Simulation summary

compound & space group & method & remark & result & experiment \\
\hline
InGaAlSb3 & P3m1 & PET-OMat-S (machine-learned potential) & - & elastic stiffness c44 20.51 GPa; VRH Poisson's ratio 0.274; empirically estimated Vickers hardness 3.403 GPa; longitudinal acoustic velocity (polycrystalline average) 3.824 km s⁻¹; transverse sound velocity vt of the polycrystalline aggregate 2.134 km s⁻¹; Debye temperature (elastic) 222.2 K & - \\
NbP & I41md, #109 & LDA & - & elastic stiffness c44 107.6 GPa; VRH Poisson's ratio 0.270; longitudinal acoustic velocity (polycrystalline average) 7.356 km s⁻¹; transverse sound velocity vt of the polycrystalline aggregate 4.132 km s⁻¹; Debye temperature (elastic) 550.7 K & C44 = 109 GPa (tetragonal non-centrosymmetric, single crystal, 77 K, ultrasound pulse-echo) \\
VMnSr2O6 & P4/mmm, #123 & PET-OMat-S (machine-learned potential) & - & elastic stiffness c44 89.64 GPa & - \\
Cd3S2Se & P-3m1, #164 & MACE-MPA-0 (machine-learned potential) & - & elastic stiffness c44 30.04 GPa; VRH Poisson's ratio 0.310; longitudinal acoustic velocity (polycrystalline average) 4.120 km s⁻¹; transverse sound velocity vt of the polycrystalline aggregate 2.162 km s⁻¹; Debye temperature (elastic) 257.7 K & - \\
Pd & Fm-3m, #225 & AM05 & - & elastic stiffness c44 76.53 GPa; VRH Poisson's ratio 0.378; longitudinal acoustic velocity (polycrystalline average) 4.734 km s⁻¹; transverse sound velocity vt of the polycrystalline aggregate 2.098 km s⁻¹; Debye temperature (elastic) 289.2 K & C44 = 71.2 GPa (0 K, adiabatic), Poisson's ratio = 0.39 (296 K, annealed), longitudinal speed of sound = 4.64 km/s (cubic, 0 K), transverse speed of sound = 1900 m/s (fcc), Debye temperature = 275 K (fcc, 298 K, calorimetric) \\
tetragonal La2CoO4 & I4/mmm & MACE-MPA-0 (machine-learned potential) & - & elastic stiffness c44 56.72 GPa; VRH Poisson's ratio 0.315; longitudinal acoustic velocity (polycrystalline average) 5.470 km s⁻¹; transverse sound velocity vt of the polycrystalline aggregate 2.841 km s⁻¹; Debye temperature (elastic) 395.0 K & - \\
α-HgS & - & r²SCAN+rVV10 & - & elastic stiffness c44 19.01 GPa; VRH Poisson's ratio 0.259 & C44 = 21.4 GPa (cinnabar, single crystal) \\
ordered InTe0.5Se0.5 & R3m, #160 & PBE+D3(BJ) & - & elastic stiffness c44 9.90 GPa & - \\
Na & Im-3m, #229 & PBE & - & elastic stiffness c44 6.32 GPa; VRH Poisson's ratio 0.345 & C44 = 4.2 GPa (bcc), Poisson's ratio = 0.34 (bcc, 298 K) \\
Zn2AsI & R3m & PET-OMat-S (machine-learned potential) & doubtful: it relaxed to a cell whose proportions differ from the given one's by over 8% & elastic stiffness c44 11.13 GPa & - \\
Ga4In3As7 & R3m, #160 & PET-MAD-S 1.6 (machine-learned potential) & - & elastic stiffness c44 29.09 GPa & - \\
ordered Hg0.5Zn0.5S0.75Se0.25 & P3m1, #156 & Stillinger-Weber (force field) & - & elastic stiffness c44 24.44 GPa; VRH Poisson's ratio 0.344; longitudinal acoustic velocity (polycrystalline average) 4.199 km s⁻¹; transverse sound velocity vt of the polycrystalline aggregate 2.045 km s⁻¹; Debye temperature (elastic) 240.4 K & - \\
SnGeSi14 & P-4m2 & GFN1-xTB (tight binding) & - & elastic stiffness c44 50.98 GPa; VRH Poisson's ratio 0.284; empirically estimated Vickers hardness 6.247 GPa; longitudinal acoustic velocity (polycrystalline average) 7.151 km s⁻¹; transverse sound velocity vt of the polycrystalline aggregate 3.927 km s⁻¹; Debye temperature (elastic) 460.9 K & - \\
wurtzite InAs & P63mc, #186 & GFN1-xTB (tight binding) & - & elastic stiffness c44 11.19 GPa; VRH Poisson's ratio 0.378; empirically estimated Vickers hardness 2.126 GPa; longitudinal acoustic velocity (polycrystalline average) 3.580 km s⁻¹; transverse sound velocity vt of the polycrystalline aggregate 1.585 km s⁻¹; Debye temperature (elastic) 175.1 K & InAs (F-43m): Poisson's ratio = 0.3, longitudinal speed of sound = 4.2 km/s, transverse speed of sound = 2.35 km/s; InAs (cubic, F-43m): Debye temperature = 248 K (300 K); InAs (sphalerite, F-43m): Vickers hardness = 3.3 GPa \\
ordered ZnSe0.25Te0.75 & I-42m, #121 & PET-MAD-S 1.6 (machine-learned potential) & - & elastic stiffness c44 33.76 GPa; VRH Poisson's ratio 0.284; longitudinal acoustic velocity (polycrystalline average) 3.862 km s⁻¹; transverse sound velocity vt of the polycrystalline aggregate 2.119 km s⁻¹; Debye temperature (elastic) 234.5 K & - \\
HgCd2S2Se & P3m1 & PBEsol & - & elastic stiffness c44 13.72 GPa & - \\
Sn3Si3P8 & P-6 & PET-OMat-S (machine-learned potential) & - & elastic stiffness c44 22.95 GPa & - \\
TaVC2 & P-6, #174 & PET-MAD-S 1.6 (machine-learned potential) & - & elastic stiffness c44 119.6 GPa; VRH Poisson's ratio 0.285; longitudinal acoustic velocity (polycrystalline average) 6.425 km s⁻¹; transverse sound velocity vt of the polycrystalline aggregate 3.521 km s⁻¹; Debye temperature (elastic) 527.3 K & - \\
Mg2Co & P-3m1, #164 & EAM (force field) & - & elastic stiffness c44 17.76 GPa; VRH Poisson's ratio 0.339; longitudinal acoustic velocity (polycrystalline average) 5.301 km s⁻¹; transverse sound velocity vt of the polycrystalline aggregate 2.617 km s⁻¹; Debye temperature (elastic) 331.8 K & - \\
Cr2AlGaO6 & R3 & PET-OMat-S (machine-learned potential) & not the ground state & elastic stiffness c44 114.4 GPa; VRH Poisson's ratio 0.273; longitudinal acoustic velocity (polycrystalline average) 8.383 km s⁻¹; transverse sound velocity vt of the polycrystalline aggregate 4.681 km s⁻¹; Debye temperature (elastic) 723.9 K & - \\
AlNiCoMn & P4mm, #99 & SevenNet-l3i5 (machine-learned potential) & - & elastic stiffness c44 89.02 GPa; VRH Poisson's ratio 0.370 & - \\
CaSbSe3 & R-3, #148 & PET-OMAD-S+D3(BJ) (machine-learned potential) & - & elastic stiffness c44 20.63 GPa; VRH Poisson's ratio 0.222 & - \\
CsGeCl3 & R3m, #160 & PBEsol & - & elastic stiffness c44 13.33 GPa; VRH Poisson's ratio 0.193 & - \\
AlFeLa2O6 & R-3, #148 & MACE-MPA-0 (machine-learned potential) & - & elastic stiffness c44 74.06 GPa & - \\
Ga2InP3 & P3m1, #156 & PET-OMAD-S (machine-learned potential) & - & elastic stiffness c44 31.88 GPa; VRH Poisson's ratio 0.282; empirically estimated Vickers hardness 5.527 GPa; longitudinal acoustic velocity (polycrystalline average) 5.239 km s⁻¹; transverse sound velocity vt of the polycrystalline aggregate 2.885 km s⁻¹; Debye temperature (elastic) 342.4 K & - \\
zincblende CdTe & - & r²SCAN & - & elastic stiffness c44 19.87 GPa & C44 = 19.9 GPa (cubic, single crystal) \\
CaSc2Ge2 & P4mm & PET-OMAD-S (machine-learned potential) & - & elastic stiffness c44 2.30 GPa & - \\
B1 HfN & - & PBEsol & - & elastic stiffness c44 127.1 GPa; VRH Poisson's ratio 0.254; longitudinal acoustic velocity (polycrystalline average) 6.094 km s⁻¹; transverse sound velocity vt of the polycrystalline aggregate 3.501 km s⁻¹; Debye temperature (elastic) 515.7 K & C44 = 150 GPa (295 K, neutron scattering), Poisson's ratio = 0.25 (cubic), Debye temperature = 291 K (NaCl type, 298 K, diffraction, X-ray Debye-Waller factors) \\
In2GaAs3 & I-4m2 & PBEsol & - & elastic stiffness c44 39.31 GPa; VRH Poisson's ratio 0.283; empirically estimated Vickers hardness 4.538 GPa; longitudinal acoustic velocity (polycrystalline average) 4.245 km s⁻¹; transverse sound velocity vt of the polycrystalline aggregate 2.336 km s⁻¹; Debye temperature (elastic) 260.5 K & - \\
NbAlCr2Te6 & R3, #146 & PET-OMat-S (machine-learned potential) & - & elastic stiffness c44 38.98 GPa; VRH Poisson's ratio 0.215; longitudinal acoustic velocity (polycrystalline average) 3.341 km s⁻¹; transverse sound velocity vt of the polycrystalline aggregate 2.013 km s⁻¹; Debye temperature (elastic) 225.2 K & - \\
InGaSe2 & P-6m2 & PET-OMat-S+D3(BJ) (machine-learned potential) & - & elastic stiffness c44 8.03 GPa; VRH Poisson's ratio 0.269 & - \\
ordered Ga0.5Al0.5Sb & R3m, #160 & PET-OMAD-S+D3(BJ) (machine-learned potential) & - & elastic stiffness c44 24.56 GPa; VRH Poisson's ratio 0.282; empirically estimated Vickers hardness 4.210 GPa; longitudinal acoustic velocity (polycrystalline average) 4.256 km s⁻¹; transverse sound velocity vt of the polycrystalline aggregate 2.345 km s⁻¹; Debye temperature (elastic) 256.7 K & Ga0.5Al0.5Sb (alloy, F-43m): Knoop hardness = 335 kgf/mm² (polycrystal) \\